Ba2Fe4Nd2O11 in Cmmm, orthorhombic | r2SCAN+U | cell volume per atom 13 Å3/atom [experiment: Ba2Fe4Nd2O11 (Pmna): volume 12.74 Å³/atom (diffraction)]
Co4CuNiS8 in F-43m, cubic | r²SCAN | cell volume per atom 15 Å3/atom
Cs2ErGdTe4 in P-3m1, trigonal | r2SCAN+rVV10 | cell volume per atom 39 Å3/atom
Mg6PdPt5 in Cmmm | r²SCAN | cell volume per atom 15 Å3/atom
NbZn2 in P63/mmc | r²SCAN | cell volume per atom 15 Å3/atom
As4Cu2Fe2Sr3 in P2/c, monoclinic | r²SCAN | cell volume per atom 22 Å3/atom
CeNaSe4 in P4/nbm, tetragonal | r2SCAN+rVV10 | cell volume per atom 25 Å3/atom
Ag3Ba2LiSb4 in P-4m2, tetragonal | r2SCAN+rVV10 | cell volume per atom 27 Å3/atom
La6NiTe2 in P-62m | r2SCAN+rVV10 | cell volume per atom 30 Å3/atom
Ba2InSb2 in Cmc21, orthorhombic | r2SCAN+rVV10 | cell volume per atom 40 Å3/atom
C2Ru2Sr in Fddd, orthorhombic | r²SCAN | cell volume per atom 14 Å3/atom
C2H2BNF4 in P21 | r2SCAN+rVV10 | cell volume per atom 11 Å3/atom [experiment: volume 11.65 Å³/atom (173 K, diffraction)]
As2Ni4Tm in P42/mnm, tetragonal | r²SCAN | cell volume per atom 14 Å3/atom
InPd4Sc3 in P4/mmm, tetragonal | r²SCAN | cell volume per atom 18 Å3/atom
Au2Ho2Sn in P42/mnm, tetragonal | r²SCAN | cell volume per atom 23 Å3/atom
Ca2Cl2Cu2EuO4 in I4/mmm, tetragonal | r²SCAN | cell volume per atom 15 Å3/atom
TiMoGaC in P-6m2 | r²SCAN | cell volume per atom 13 Å3/atom
K2CuCrS4 in Fddd | r2SCAN+rVV10 | cell volume per atom 24 Å3/atom
AgAu4In in Cmmm, orthorhombic | r²SCAN | cell volume per atom 18 Å3/atom
Pd3SrTl2 in P6/mmm, hexagonal | r²SCAN | cell volume per atom 22 Å3/atom
La2Ni3Zn2 in C2/m, monoclinic | r²SCAN | cell volume per atom 20 Å3/atom
ordered CdTe0.5S0.5 in P3m1, trigonal | r2SCAN+rVV10 | cell volume per atom 30 Å3/atom
NaNbO3 in Pmc21 | r²SCAN | cell volume per atom 12 Å3/atom [experiment: volume 12.28 Å³/atom (diffraction)]
Al2GeNi5 in I4/mmm, tetragonal | r²SCAN | cell volume per atom 11 Å3/atom